First-principles data

* ordered Mg0.5Zn0.5SiP2 (space group No. 82): r2SCAN+rVV10 volume 20 Å^3/atom
* Rb2CuSb (space group No. 63): DFT (r2SCAN) volume 36 Å^3/atom
* Ho6Ni13Ga3C (space group No. 166), no spin: DFT (r2SCAN) volume 14 Å^3/atom
* AuGe7V16O48 (space group No. 2): r2SCAN+U volume 10 Å^3/atom
* BaMg2Cu9 (space group R-3m): DFT (r2SCAN) volume 15 Å^3/atom
* NaAg2SbO4 (space group No. 91): DFT (r2SCAN) volume 14 Å^3/atom
* clinopyroxene MgGeO3 (space group No. 15): DFT (r2SCAN) volume 11 Å^3/atom [lab value: volume 10.88 Å³/atom (293 K, diffraction)]
* InSbSe3 (space group No. 148): r2SCAN+rVV10 volume 27 Å^3/atom
* Sn(SO4)F2 (space group No. 14): r2SCAN+rVV10 volume 12 Å^3/atom
* ZrFe4P2 (space group P42/mnm): DFT (r2SCAN) volume 13 Å^3/atom
* Ta2WTe (space group P4/nmm): r2SCAN+rVV10 volume 20 Å^3/atom
* Ta3NbSi2 (space group Fmm2): DFT (r2SCAN) volume 16 Å^3/atom
* Be6BN4 (space group P-3m1): DFT (r2SCAN) volume 7 Å^3/atom
* Ca7Bi2TeI6 (space group P-31m): hybrid DFT (HSE06) volume 39 Å^3/atom
* ordered AgAu2Ga1.5Al1.5O6 (space group No. 7): hybrid DFT (HSE06) volume 14 Å^3/atom
* ScPdSi (space group No. 62): DFT (r2SCAN) volume 17 Å^3/atom
* Pt5Hg4Bi4 (space group No. 166): DFT (r2SCAN) volume 23 Å^3/atom
* AlGeTe (space group No. 164): r2SCAN+D4 volume 28 Å^3/atom
* Na4TeO5 (space group No. 2): DFT (r2SCAN) volume 12 Å^3/atom [lab value: volume 11.88 Å³/atom (diffraction)]
* Be3SeS2 (space group No. 36): hybrid DFT (HSE06) volume 15 Å^3/atom
* Sc2HfCO2 (space group No. 194): DFT (r2SCAN) volume 12 Å^3/atom
* CsNb3O8 (space group No. 62): hybrid DFT (HSE06) volume 17 Å^3/atom
* Ca2Nd2Mn2O9 (space group No. 150): hybrid DFT (HSE06) volume 12 Å^3/atom
* ordered Mg0.25Zn0.75O (space group No. 115): hybrid DFT (HSE06) volume 12 Å^3/atom